Simulation summary

When rock-salt indium monotelluride is calculated with r2SCAN+D3(BJ), the calculated electronic band gap is 0.00 eV. Measurements on InTe (I4/mcm) find a band gap of 0.22 eV (polycrystal, optical absorption).

We ran rVV10 on Mo3ReS8 (Pmm2) and found that its electronic density of states near the Fermi level (within about 0.4 eV) is 0.257 states/eV per atom.

We ran rev-vdW-DF2 on Mo2Se3Te (Imm2) (ε_biax = -1.5% in the (010) plane) and found that its orientationally averaged effective hole mass (harmonic average) is 0.794 m₀, its strain-induced change in total energy is 6.259 meV atom⁻¹ and its half-trace of the in-plane stress tensor (compression negative) is -3.030 GPa.

We ran GW (G0W0 from PBE) on W2SSe3 (P3m1) and found that its calculated electronic band gap is 1.11 eV.

When Na2LaBiSb (P4/nmm) is calculated with PET-OMat-S (machine-learned potential), the elastic tensor component C11 is 43.23 GPa, the elastic tensor component C12 is 18.46 GPa, the elastic tensor component C13 is 18.89 GPa, the elastic tensor component C33 is 51.03 GPa and the elastic tensor component C44 is -60.03 GPa.

When CsTlF2 (P4/mmm) is calculated with PET-MAD-S 1.6 (machine-learned potential), the Hill-averaged shear modulus GH is 11.86 GPa, the Young's modulus E in the Hill approximation is 31.46 GPa, the elastic tensor component C11 is 43.44 GPa, the elastic tensor component C12 is 29.72 GPa, the elastic tensor component C13 is 16.44 GPa and the elastic tensor component C33 is 59.56 GPa.

We ran PBEsol on Fe3Ni2 (C2/m) (-0.75% uniaxial deformation along [001]) and found that its magnetization M is 1.74 Bohr magnetons per atom. In the lab, unstrained Fe0.6Ni0.4 (alloy, Fm-3m) shows a saturation moment per atom of 1.8 μB (experimental value quoted from Swartzendruber et al.).

When an atomically thin sheet of InGaSSe (isotropic in-plane strain of -1%) is calculated with PET-OMAD-S+D3(BJ) (machine-learned potential), the strain-induced change in total energy is 1.693 meV atom⁻¹ and the mean in-plane 2D stress (positive = tensile) is -0.913 N/m.

We ran PBE+D3(BJ) on Hf2ZrSSe5 (P3m1) (ε_biax = +1.6% in the (0001) plane) (remark: without LO-TO splitting) and found that its highest-frequency Γ mode without LO–TO splitting is 302 cm⁻¹.

When an atomically thin sheet of ZrS2 (zirconium disulfide) (-1.5% uniaxial strain along the shortest lattice vector) is calculated with GFN1-xTB (tight binding), the calculated electronic band gap is 1.08 eV.

When TiPtSi (F-43m) (-0.5% uniaxial deformation along [001]) is calculated with RPBE, the volume is 17.3 A^3/atom.

When FeAl2F9 (P-3m1) (ε_biax = -2% in the (0001) plane) is calculated with PET-OMat-S (machine-learned potential), the volume is 12.7 A^3/atom.

We ran r2SCAN on Ni2AuGe (Fm-3m) (at 3 GPa) and found that its electronic density of states near the Fermi level (within about 0.2 eV) is 0.514 states/eV per atom and its mean Fermi speed is 6.542 10⁵ m/s.

When BaSrSi4 (P2/m) (ε_biax = +1.5% in the (010) plane) is calculated with LDA, the electronic density of states near the Fermi level (within about 0.2 eV) is 0.257 states/eV per atom, the strain-induced change in total energy is 3.714 meV atom⁻¹ and the half-trace of the in-plane stress tensor (compression negative) is 1.708 GPa.

When Fe2SSe (P-6m2) (at 6 gigapascals) is calculated with PBEsol, the a-axis lattice constant is 3.328 angstrom, the lattice constant c is 5.126 angstrom, the mass density is 7.521 g/cm³, the average nearest-neighbor distance ⟨dNN⟩ is 2.283 angstrom, the shortest S nearest-neighbour distance is 2.254 angstrom and the distance from S to its farthest first-shell neighbor is 2.254 angstrom.

When epsilon-indium monoselenide is calculated with PET-OMAD-S+D3(BJ) (machine-learned potential), the Hill-averaged shear modulus GH is 17.99 GPa, the Young's modulus E in the Hill approximation is 46.33 GPa, the elastic tensor component C11 is 69.34 GPa, the elastic tensor component C12 is 29.33 GPa, the elastic tensor component C13 is 19.90 GPa and the elastic tensor component C33 is 54.62 GPa.

When tetragonal strontium zirconate is calculated with PBE, the mass density is 5.316 g/cm³, the average nearest-neighbor distance ⟨dNN⟩ is 2.208 angstrom, the a-axis lattice constant is 5.810 angstrom, the lattice constant c is 8.397 angstrom and the average distance from the Zr site to its 6 nearest neighbors is 2.105 angstrom. When it is measured, the density is 5.3 g/cm³ (tetragonal perovskite, 1173 K, theoretical density) and a = 5.85, c = 8.295 Å (tetragonal, high-temperature form, above 900 C).

When B2NSb (P3m1) is calculated with SevenNet-0 (machine-learned potential) (remark: doubtful: it relaxed to a cell whose proportions differ from the given one's by over 8%), the volume is 11.3 A^3/atom.

We ran PBE on HfNb7N8 (P2/m) and found that its electronic density of states near the Fermi level (within about 0.4 eV) is 0.404 states/eV per atom.

We ran SevenNet-0 (machine-learned potential) on WMoO6 (P21) and found that its bulk modulus B is 51 GPa.

When K2TiWO6 (P4/mmm) is calculated with SevenNet-0 (machine-learned potential), the bulk modulus B is 159 GPa.

When Cd6S3Se2Te (P3m1) (+1.5% (0001) biaxial strain, out-of-plane dimension fixed) is calculated with PBE, the strain-induced change in total energy is 3.707 meV atom⁻¹ and the half-trace of the in-plane stress tensor (compression negative) is 1.490 GPa.

We ran PBE on NbO2 (niobium dioxide) (I41/amd) (at 9 gigapascals) and found that its a-axis lattice constant is 3.996 angstrom, its lattice constant c is 8.619 angstrom, its mass density is 6.028 g/cm³, its average nearest-neighbor distance ⟨dNN⟩ is 1.998 angstrom, its shortest Nb nearest-neighbour distance is 1.998 angstrom and its distance from Nb to its farthest first-shell neighbor is 2.140 angstrom. In the lab, NbO2 (tetragonal, I41/a) at ambient pressure shows a density of 5.9 g/cm³ (theoretical density).

When Ba2TiSnO6 (P4mm) (+1.5% uniaxial strain along [110]) is calculated with PET-MAD-S 1.6+D3(BJ) (machine-learned potential), the strain-induced change in total energy is 2.310 meV atom⁻¹ and the uniaxial stress (+ tensile, − compressive) is 3.601 GPa.

When TiSSe (Cm) is calculated with PBEsol, the volume is 19.8 A^3/atom.

We ran MACE-MPA-0 (machine-learned potential) on InGa2AlO6 (R3) and found that its volume is 10.3 A^3/atom.

When wurtzite magnesium oxide (P63mc) is calculated with PET-OMAD-S (machine-learned potential), the bulk modulus B is 115 GPa. When MgO (phase not stated) is measured, the bulk modulus is 163.9 GPa (single crystal, 173 K, from single-crystal elastic constants).

We ran MACE-MPA-0+D3(BJ) (machine-learned potential) on Ga4TeSeS2 (P3m1) (remark: without LO-TO splitting) and found that its highest-frequency Γ mode without LO–TO splitting is 315 cm⁻¹.

When SrPt2As2 (P4/nmm) is calculated with PBEsol, the E_form is -0.77 eV atom⁻¹.

When ZrSiC2 (P63mc) is calculated with GW (G0W0 from PBEsol), the calculated electronic band gap is 1.14 eV.

We ran PBEsol on Ta2TiVC4 (Pmmm) (ε_biax = +1.6% in the (010) plane) and found that its electronic density of states near the Fermi level (within about 0.2 eV) is 0.385 states/eV per atom, its strain-induced change in total energy is 12.04 meV atom⁻¹ and its half-trace of the in-plane stress tensor (compression negative) is 11.60 GPa.

We ran MS2 on Sn2Si3Ge5 (I-4m2) and found that its volume is 24.0 A^3/atom.